Within r2SCAN meta-GGA, Ge2LaMgNi2 (space group #164) is found to have a volume of 17.7 Å³ per atom.

Within HSE06 hybrid DFT, Sr3CaTi4O12 (space group Im-3m) is found to have a volume of 11.7 Å³ per atom.

Within r2SCAN meta-GGA, filled skutterudite BaFe4Sb12 is found to have a volume of 23.3 Å³ per atom.

Within r2SCAN meta-GGA, HMnNiO3 (space group #36) is found to have a volume of 9.1 Å³ per atom.

Within r2SCAN meta-GGA, LaO6PdSb (space group #149) is found to have a volume of 13.8 Å³ per atom.

calcium-ferrite-type CaGa2O4 (space group #62) was studied in r2SCAN meta-GGA, where its volume equals 10.3 Å³ per atom. In the lab, CaGa2O4 (P21/c) shows a volume of 13.29 Å³/atom (diffraction).

Within r2SCAN meta-GGA, Al2GaINa4O12Si3 (space group #9) is found to have a volume of 16.0 Å³ per atom.

MnO3Zn (space group #148) was studied in r²SCAN+U, where its volume equals 9.8 Å³ per atom.

Within r2SCAN meta-GGA, MoNi3 (space group #59) is found to have a volume of 11.5 Å³ per atom. Experiment gives it a volume of 11.90 Å³/atom (diffraction).

Within r2SCAN meta-GGA, Lu2O6U (space group #71) is found to have a volume of 12.0 Å³ per atom.

Dy4P3 (space group #166) was studied in r2SCAN meta-GGA, where its volume equals 24.9 Å³ per atom.

Fe2NdP2 (space group #139) was studied in r2SCAN meta-GGA, where its volume equals 16.2 Å³ per atom.